How well do first-principles methods describe C12I4F6 (P21212)?

### Volume
| source | value | notes |
|---|---|---|
| r²SCAN+rVV10 | 17.89 Å³/atom | calculated |
| measured | 18.38 Å³/atom | 110 K, diffraction |